DFT results

[HSE06@PBE] HfZrO4 (I41/a), +1% biaxial strain in the (001) plane, other dimensions held: calculated lowest direct band-gap energy E_dir = 6.240 eV
[HSE] palmierite-type Sr₃V₂O₈: calculated electronic band gap = 5.37 eV; vs measured: band gap = 3.75 eV (powder, UV-vis diffuse reflectance)
[GGA-PBEsol] Cs₂SrF₄ (I4/mmm): bulk modulus = 33 GPa
[PBEsol+DMFT] Ba₂SrRuSe₆ (R-3): calculated electronic band gap = 0.00 eV